Computed values

compound & space group & system & observed & method & remark & result \\
\hline
CoFe$_{2}$MnGe$_{2}$ & #156 & - & - & DFT-LDA & - & DOS within ~0.2 eV of E$_{F}$ 0.651 states/eV per atom; spin polarisation near the Fermi level 69.37 %; maximum spin magnetic moment on a single atom 2.621 μB \\
In$_{2}$YN$_{3}$ & #71 & (001) biaxial strain, ε = -0.8% & - & GGA-PBE & - & length of lattice vector a 3.349 Å; b-axis lattice constant 4.809 Å; c 9.981 Å; mass density 7.448 g cm⁻³; nearest-neighbor distance averaged over all atoms 2.341 Å; d$_{min}$(N–first shell) 2.321 Å \\
TaRuO$_{4}$ & #65 & - & - & AM05 & - & DOS within ~0.2 eV of E$_{F}$ 0.612 states/eV per atom \\
hcp palladium & #194 & relaxed from hcp & Pd (Fm-3m): shear modulus = 48 GPa (polycrystal, 298 K), Young's modulus = 117 GPa (cold worked) & GGA-PBE & - & DOS within ~0.2 eV of E$_{F}$ 2.403 states/eV per atom; mean Fermi speed 2.365 10⁵ m/s; Voigt–Reuss–Hill shear modulus 34.84 GPa; aggregate Young's modulus Y (VRH) 97.69 GPa; energy relative to fcc 32.10 meV/atom \\
NiCoGeSi & #25 & - & - & r2SCAN meta-GGA & - & mean Fermi speed 3.270 10⁵ m/s \\
NiCoSi$_{2}$ & #26 & - & - & DFT-LDA & - & DOS within ~0.2 eV of E$_{F}$ 0.350 states/eV per atom \\
AlAg & #187 & - & AlAg (R-3m): volume = 17.18 Å³/atom (diffraction) & r2SCAN+D3(BJ) & - & atomic volume 16.1 Å³ per atom \\
ordered Mg$_{0.5}$Zn$_{0.5}$O & #166 & - & - & LDA (VWN) & - & hole effective mass (harmonic mean over directions) 1.093 m₀ \\
TiGeO$_{4}$ & #216 & - & - & GW (G0W0@PBE) & - & theoretical VBM–CBM gap 6.94 eV \\
NbTiHf$_{2}$N$_{4}$ & #47 & - & - & AM05 & - & formation energy from the elements -1.84 eV per atom \\
ordered RuGe$_{0.5}$Si$_{0.5}$ & #123 & (110) biaxial strain, ε = +1% & unstrained RuGe0.5Si0.5 (alloy, P213): band gap = 0.2 eV (electrical transport) & r2SCAN meta-GGA & - & theoretical VBM–CBM gap 0.00 eV \\
PtNiAl2 & Pmn21 & -4.5% uniaxial strain along [010] & - & DFT-LDA & - & DOS within ~0.2 eV of E$_{F}$ 0.344 states/eV per atom \\
Al$_{3}$Ga$_{2}$InN$_{6}$ & #8 & - & - & GGA-PBEsol & - & atomic volume 11.5 Å³ per atom \\
TiSiC$_{2}$ & #186 & +1.6% [0001] uniaxial strain, lateral dimensions fixed & - & GGA-PBEsol & - & theoretical min. direct gap 0.961 eV \\
rutile titanium(IV) oxide & #136 & (001) biaxial strain, ε = +1.2% & unstrained TiO2 (rutile, P42/mnm): highest zone-centre phonon = 826 cm⁻¹ (single crystal, B2g mode) & GGA-PBEsol & without LO-TO splitting & highest Γ-point phonon frequency 773 cm^-1 \\
Lu$_{3}$GaO$_{6}$ & #146 & - & - & RPBE & - & theoretical min. direct gap 3.744 eV \\